Computed values

Mo₂VCsO₈ [P3̄, trigonal], Nb_Mo, 1-in-6 replacement / GGA-PBEsol (remark: doubtful: the result may have an error that comes from the set-up or the analysis) / largest spin moment on one atom 1.095 μB
CrAgSrTe₃ [P2₁/m, monoclinic] / TASK / largest spin moment on one atom 3.756 μB
HoVO4 [I41/amd], (100) surface, 7.1 Å film / PBEsol+U+SOC / largest spin moment on one atom 3.826 μB / largest orbital moment on one atom, in size 3.386 μB
CoFeLa₂O₆ [R3̄, rhombohedral], (112̄0) surface plane, 10.9 Å slab / HSE / largest spin moment on one atom 4.066 μB
NiO [R3̄m, rhombohedral] / r²SCAN / largest spin moment on one atom 1.592 μB [experimental value: ordered moment = 2 μB (rhombohedral, for Ni, neutron diffraction)]
GaRuF₆ [R3̄, rhombohedral] / GGA-PBEsol / largest spin moment on one atom 0.694 μB
Zn₆Sr₈SF₂₇ [P6̄, hexagonal] / GGA-PBEsol / largest spin moment on one atom 0.545 μB
trirutile Ta₂NiO₆, (100) surface plane, 7.1 Å slab / GGA-PBEsol / largest spin moment on one atom 1.554 μB
FeRbO₆I [P312, trigonal] / LAK / largest spin moment on one atom 1.852 μB
perovskite TiYO₃ [Pnma, orthorhombic] / r2SCAN+D3(BJ)-ATM / largest spin moment on one atom 0.713 μB [experimental value: ordered moment = 0.753 μB (for Ti, 2 K, neutron powder diffraction)]
PbMnTeO₆ [P312, trigonal], (112̄0) surface plane, 5.1 Å slab / PBEsol+SOC (remark: not the ground state) / largest spin moment on one atom 2.516 μB / largest orbital moment on one atom, in size 0.037 μB
NiCo₃ [Pm3̄m, cubic], (111) surface plane, 6.0 Å slab / GGA-PBEsol / largest spin moment on one atom 1.795 μB
MnRb₂I₆ [Fm3̄m, cubic], (111) surface plane, 6.4 Å slab / HISS / largest spin moment on one atom 4.172 μB
quadruple perovskite CaCu3Mn4O12 [Im-3], Re substituting for Mn, 1 in 8 / r²SCAN (remark: doubtful) / largest spin moment on one atom 2.854 μB
Co₇Nb₂ [C2/m, monoclinic], (001) surface plane, 17.5 Å slab / HSE03 / largest spin moment on one atom 1.956 μB
IrCs₂OCl₅ [Cmcm, orthorhombic], (001) surface plane, 17.3 Å slab / DFT-LDA / largest spin moment on one atom 0.944 μB
CrSi₂ [Fddd, orthorhombic], (001) surface plane, 10.5 Å slab / HSE (remark: doubtful) / largest spin moment on one atom 2.318 μB
CoSrAsO₆ [P312, trigonal], (112̄0) surface plane, 7.3 Å slab / GGA-PBEsol / largest spin moment on one atom 1.109 μB
V₄MgCaO₁₀ [Amm2, orthorhombic] / HSE / largest spin moment on one atom 0.781 μB
CoRh₂W [Ama2, orthorhombic], (010) surface plane, 9.2 Å slab / optB88-vdW (remark: doubtful) / largest spin moment on one atom 0.467 μB
CuSiO₃ [Pmma, orthorhombic] / LDA+U (remark: not the ground state) / largest spin moment on one atom 0.677 μB
Ag2CoAlF7 [Imma] / r²SCAN / largest spin moment on one atom 2.697 μB
NdSb₂O₄I [P4/mmm, tetragonal] / HSE / largest spin moment on one atom 2.829 μB
HoB12 [Fm-3m], (001) surface, 3.7 Å film / HSE / largest spin moment on one atom 4.007 μB
GdAlO3 [R-3c] / r²SCAN / largest spin moment on one atom 6.757 μB [experimental value: GdAlO3 (Pnma): ordered moment = 6.1 μB (for Gd, below 0.83 of the Néel temperature, neutron diffraction)]
hexagonal K3Bi [P63/mmc], S substituting for Bi, 1 in 6 / HSE / largest spin moment on one atom 0.018 μB
CdRb₂F₂Cl₂, thin film exposing the (100) face, ~9 Å thick, indexed on the ordered crystal's axes, outermost Cd replaced by Cu / vdW-DF-cx / largest spin moment on one atom 0.117 μB
VOF [P4₁2₁2, tetragonal], (001) surface plane, 12.1 Å slab / HISS / largest spin moment on one atom 1.651 μB
AmCl3 [P63/m], (0001) surface, 6.2 Å film / r²SCAN / largest spin moment on one atom 6.149 μB
RhK₄O₅ [I4, tetragonal] / AM05 / largest spin moment on one atom 1.311 μB
Cu₃MgO₄ [Cmmm, orthorhombic] / HSE / largest spin moment on one atom 0.779 μB
Ca2RuAg3O6 [C2/m] / r2SCAN+D3(BJ) (remark: not the ground state) / largest spin moment on one atom 1.794 μB